[r²SCAN with independent particles and HSE06's gap] CuIn2PS2 in I-4m2: spread in the absorption edge across light polarizations = 0.07 eV, high-frequency dielectric constant ε_∞ in the independent-particle approximation = 8.44, theoretical maximum solar cell efficiency for a film 500 nm thick = 29.2 %, optical absorption coefficient α at 589 nm = 7.60 per μm
[an independent-particle absorption spectrum (r²SCAN, shifted to HSE06's gap)] CaSn(BO3)2 in R-3: calculated energy of the absorption threshold above the fundamental gap = 0.40 eV, Δn at 589 nm = 0.075, RI at 589 nm = 1.74 [experimental value: size of the birefringence = 0.118 (nordenskioldine), refractive index = 1.778 (at 589 nm, in the basal plane, mineral optical data)]
[DFT-HSE06] cesium tetraperoxotantalate (Cs3Ta(O2)4) in I-42m: magnetic moment per atom = 0.00 μ_B/atom
[G0W0 from HSE06, with spin-orbit coupling where it matters, averaged at 300 K, over all directions] BiInO4 in P2/c, start: HSE06, carriers: electrons: mean effective mass of conduction electrons from one-shot GW = 0.17 mₑ
[r²SCAN+rVV10] beta-silver gallium oxide: ρ_calc = 6.49 g/cm³, energy relative to competing phases = 109 meV atom⁻¹, atomisation energy per atom = 4.33 eV per atom
[r²SCAN+U] ZnNi9O10 in P-1: maximum local moment m_max = 1.67 μ_B, J_s = 0.13 T, magnetic energy difference ΔE = E_other − E_FM (lowest-energy other order) = -96 meV per magnetic atom
[DFT-HSE06] InAsSe in P-1: calculated electronic band gap = 0.34 eV
[vdW-DF-cx] NaPb3O6 in R3: ρ_calc = 8.33 g/cm³, energy relative to competing phases = 12 meV atom⁻¹, N(E_F) = 0.20 per eV per atom
[GLLB-SC] CdGa4As4S in R3m: calculated E_g,dir − E_g (GLLB-SC) = 0.00 eV
[DFT-HSE06] Cu2BeSiTe4 in I-4: calculated E_g^dir = 1.69 eV, calculated electronic band gap E_g with SOC included = 1.15 eV
[DFT-HSE06] LaPN2 in C2/c: atomic volume = 17.4 Å³/atom
[DFT-r2SCAN] Li3CuNb4O12 in P1 (remark: without LO-TO splitting): ω_max(Γ) = 872 1/cm
[HSE06+D3] Al2CTe in I-42d: E_f = -0.24 eV per atom
[DFT-r2SCAN] Sr3Ge2P4 in P21/c: high-frequency dielectric constant ε_∞ (r2SCAN) = 8.74
[DFT-r2SCAN] CePdIn4 in Cmcm, (010)-oriented surface: surface energy γ = 0.88 J/m²
[DFT-r2SCAN] Nb3Ga2 in P4/mbm, (100)-oriented surface: surface energy γ = 2.40 J/m²
[DFT-r2SCAN] Hf4TiC5 in I4/m: r2SCAN product λ⟨ω²⟩ of EPC constant and mean square phonon frequency = 535 meV², logarithmic average phonon frequency ω_log = 37.6 meV
[strained cells' stresses (r²SCAN+rVV10)] Cd2Zn2Te3S in C2: longitudinal modulus M passed to AMSET = 78 GPa
[DFT-r2SCAN] TiNbB2 in Amm2: product λ⟨ω²⟩ of EPC constant and mean square phonon frequency in r2SCAN, with any SOC correction = 773 meV², α²F-weighted log-average phonon energy from r2SCAN, including any correction for SOC = 39.6 meV, clean-limit depairing current density = 0.00 MA/cm²
[DFT-r2SCAN] Y5AuTe4 in I4/m, (110)-oriented surface: workfunction = 3.25 eV
[r²SCAN+rVV10] Ni3Be2Si in P-3m1: magnetic moment per atom = 0.00 μ_B/atom
[DFT-r2SCAN] Dy4MgS7 in Cm: ρ_calc = 5.66 g/cm³, energy relative to competing phases = 21 meV atom⁻¹
[DFT-HSE06] potassium tetraperoxotantalate (K3Ta(O2)4) in I-42m: atomic volume = 15.6 Å³/atom
[DFT-HSE06] orthorhombic indium tungstate: calculated electronic band gap = 6.20 eV